Pb$_4$CdS$_5$ (lead cadmium sulfide) in No. 166; GW (G0W0@PBE); calculated electronic band gap: 0.76 eV
K$_2$CaSnS$_4$ (potassium calcium tin sulfide) in No. 10; HSE06; calculated electronic band gap: 1.55 eV
Mg$_2$Pd intermetallic in No. 140; N12-SX; calculated electronic band gap: 0.00 eV
Cd$_2$ZnSe$_3$ (cadmium zinc selenide) in No. 9; MS2; calculated electronic band gap: 1.05 eV [experimental value: Cd2ZnSe3 (alloy, P63mc): band gap 1.99 eV (295 K, photoluminescence)]
Zr3PbO8 in P-43m; evGW0@r²SCAN; calculated electronic band gap: 3.76 eV
Ca$_4$LaB$_3$O$_{10}$ in No. 8, under 2.5 GPa; r2SCAN; calculated electronic band gap: 5.08 eV
CsGaPH in No. 156; MS2; calculated electronic band gap: 1.89 eV
Ga2PAs in R-3m; HSE06; calculated electronic band gap: 1.10 eV [experimental value: Ga2PAs (alloy, F-43m): band gap 2.0 eV (300 K)]
Fr$_4$Au$_4$Se$_3$S in No. 44; r²SCAN+rVV10; calculated electronic band gap: 1.92 eV
Ba$_4$LiAg$_3$P$_4$ (barium lithium silver phosphide) in No. 44; HSE06 (remark: doubtful: two programs disagree under PBEsol); calculated electronic band gap: 1.01 eV
LaCu$_5$ intermetallic in No. 216; HSE06; calculated electronic band gap: 0.00 eV [experimental value: LaCu5 (Haucke compound, P6/mmm): band gap 0 eV (a metal, no gap)]
MgAs$_2$ (magnesium arsenide) in No. 98, lattice fixed to that of CdAs$_2$; B1WC; calculated electronic band gap: 1.45 eV
MgLa2Zn in Fm-3m; r2SCAN; calculated electronic band gap: 0.00 eV
CoFeB2 in Amm2; rMS-RPBEl (remark: doubtful); calculated electronic band gap: 0.00 eV
MgCdO$_2$ (magnesium cadmium oxide) in No. 166; DSH; calculated electronic band gap: 3.62 eV
V$_6$SnGe (vanadium tin germanide) in No. 200; LDA; calculated electronic band gap: 0.00 eV
SrZn$_2$ intermetallic in No. 141; MS1; calculated electronic band gap: 0.00 eV
CuAg$_3$Ge$_2$S$_4$Te$_2$ in No. 1; HSE06; calculated electronic band gap: 1.02 eV
TiPtSi (titanium platinum silicide) in No. 216, under 4 GPa; DD-r²SCANH; calculated electronic band gap: 1.42 eV
SrCaAuSb (strontium calcium gold antimonide) in No. 216; AM05; calculated electronic band gap: 0.44 eV
BeZnCd$_4$S$_6$ (beryllium zinc cadmium sulfide) in No. 8; HSE06; calculated electronic band gap: 2.74 eV
K$_2$Na$_2$OSe in No. 99, (100) in-plane biaxial strain of +1.6%; DD-r²SCANH; calculated electronic band gap: 3.95 eV
BaSrCa$_2$O$_4$ (barium strontium calcium oxide) in No. 65; DD-r²SCANH; calculated electronic band gap: 5.36 eV
Y$_2$Fe$_4$Si$_3$Ge in No. 38, (001) in-plane biaxial strain of -2.4%; SCAN; calculated electronic band gap: 0.00 eV